We ran PET-OMAD-S (machine-learned potential) on ordered Zr$_{0.5}$Ti$_{0.5}$Ir$_2$ in F$\bar{4}$3m (remark: without LO-TO splitting) and found that its highest phonon wavenumber at q = 0 (without LO–TO splitting) is 280 cm^-1.
We ran PBE on Mo4AlCP2 in P-3m1 and found that its density ρ is 7.123 g cm⁻³, its average distance from each atom to its closest neighbor is 2.348 Å, its cell length a is 3.113 Å, its cell length c is 13.47 Å and its average nearest-neighbor distance at the 6-coordinate Al site is 2.822 Å.
We ran r2SCAN on cesium manganese cobalt oxide (Cs$_2$MnCo$_2$O$_4$) in Cc and found that its magnetic moment is 0.0 μ_B/atom.
We ran LDA on titanium iridium silicide (TiIrSi$_2$) in Pmc2$_1$ (remark: doubtful: the average over energy may be far from the value at the Fermi level itself, and can even change the other way) and found that its DOS within ~0.2 eV of E$_F$ is 0.604 states/eV per atom.
When ordered AlP$_{0.8}$As$_{0.2}$ in R3m is calculated with r2SCAN (remark: doubtful: it includes the strain energy of another functional's geometry), the formation enthalpy is -0.7 eV per atom.
When Rb$_2$Cs$_2$PI in R$\bar{3}$m is calculated with HSE03 (remark: doubtful: the step to a band edge, which was taken from another method's bands, may not hold here), the computed bandgap is 0.3 eV.
We ran WC on HgSO4 in F-43m and found that its softest optical mode frequency at q = 0 (negative if unstable) is -153.7 cm^-1.
When silicon nitride in P31c (on the lattice of Ge3N4) is calculated with r2SCAN, the average distance from each atom to its closest neighbor is 1.822 Å and the average nearest-neighbor distance at the 4-coordinate Si site is 1.833 Å.
We ran r2SCAN on tantalum tungsten molybdenum carbide (TaW$_2$Mo$_2$C$_5$) in P3m1 (at 6 GPa) and found that its V/N is 10 A^3/atom.
We ran GFN1-xTB (tight binding) on molybdenum tin sulfide (Mo$_3$SnS$_8$) in Pmm2 (+2.4% biaxial strain in the (010) plane) (remark: doubtful: it relaxed to a cell whose proportions differ from the given one's by over 8%) and found that its V/N is 19 A^3/atom.
We ran PBEsol on CdZnS2 in Cm (+3.6% shear strain between [100] and [010]) and found that its electron band mass is 0.14 m_e.
We ran PBEsol on MnCo3PbGa3 in R3 and found that its V/N is 14 A^3/atom.
When B$_2$NP in P3m1 (+1% uniaxial strain along [1-100]) is calculated with B3PW91, the computed bandgap is 1.6 eV.
When barium hafnium zirconium oxide (Ba$_3$HfZr$_2$O$_9$) in Amm2 (on the lattice of Ba3HfTi2O9) is calculated with SCAN (remark: doubtful), the reciprocal of the direction-averaged inverse hole effective mass is 1.215 m_e.
We ran PBEsol on a sheet of YBiTa2O4S4 (remark: doubtful) and found that its electron band mass is 1.02 m_e.
We ran PBEsol on InB3Al2N6 in Cm and found that its density ρ is 4.391 g cm⁻³, its average distance from each atom to its closest neighbor is 1.660 Å, its cell length a is 11.29 Å, its b is 2.830 Å, its cell length c is 7.137 Å and its β angle of the conventional unit cell is 108.9 °.
When TiCoSi in P-62m is calculated with PBE, the V/N is 13 A^3/atom.
We ran PBE on SnSi4Ge5 in I-4m2 (remark: doubtful: the gap is so narrow that the bands may be inverted) and found that its electron band mass is 0.23 m_e.
We ran PBE on TiMoN2 in P-6 (+2% uniaxial strain along [11-20]) and found that its strain-induced change in total energy is 4.268 meV per atom and its stress along the uniaxial loading direction (positive for tension) is 6.790 GPa.
When Co2Ni5 in Immm (+2% uniaxial strain along [100]) is calculated with PBEsol, the cell length a is 2.490 Å, the b is 3.423 Å, the cell length c is 17.16 Å, the density ρ is 9.340 g cm⁻³, the average distance from each atom to its closest neighbor is 2.438 Å and the shortest Ni–neighbor distance in the first coordination shell is 2.430 Å.
We ran PBEsol on a free-standing 2D crystal of ordered InTe$_{0.25}$Se$_{0.25}$S$_{0.5}$ (remark: doubtful) and found that its IP is 5.7 eV.
We ran PBE on GaAl$_2$N$_2$P in P2$_1$ (+1% uniaxial strain along [100]) and found that its strain-induced change in total energy is 0.884 meV per atom and its stress along the uniaxial loading direction (positive for tension) is 2.156 GPa.
When yttrium indium vanadium oxide (YInV$_2$O$_8$) in I$\bar{4}$ is calculated with RPBE, the computed smallest direct gap is 2.157 eV.
We ran WC on zinc-blende SiGe in F-43m (remark: doubtful: it includes the strain energy of another functional's geometry) and found that its relative energy E$_{rel}$ (reference: P3m1 structure) is -1.95 meV per atom.
We ran HSE06@PBE on NaBe2BO3F2 in R32 (at 5 GPa) and found that its computed bandgap is 8.9 eV.
When neighborite (sodium magnesium fluoride) (+1.5% biaxial strain in the (001) plane) is calculated with PET-OMat-S+D3(BJ) (machine-learned potential), the V/N is 12 A^3/atom. In the lab, unstrained NaMgF3 (Pnma) shows a volume of 11.18 Å³/atom (150 K, diffraction).
When scandium indium nitride (Sc$_5$In$_2$N$_7$) in C2/m is calculated with PW91 (remark: doubtful: it includes the strain energy of another functional's geometry), the formation enthalpy is -1.5 eV per atom.
We ran PET-MAD-S 1.6 (machine-learned potential) on PbBi$_2$S$_2$Te$_2$ in I$\bar{4}$m2 and found that its V/N is 31 A^3/atom.
We ran PBE0@PBE on cesium strontium chloride in Cm (-1.5% uniaxial strain along [100]) and found that its computed smallest direct gap is 7.343 eV.
We ran SevenNet-0 (machine-learned potential) on Cs2LiMnC6N6 in Fm-3m (-3% uniaxial strain along [110], other dimensions held) and found that its strain-induced change in total energy is 1.639 meV per atom and its stress along the uniaxial loading direction (positive for tension) is -0.916 GPa.
We ran SevenNet-l3i5 (machine-learned potential) on AuGaAl intermetallic in F$\bar{4}$3m and found that its V/N is 19 A^3/atom.
When tin tungsten telluride (SnWTe$_8$) in P422 is calculated with optB88-vdW, the V/N is 36 A^3/atom.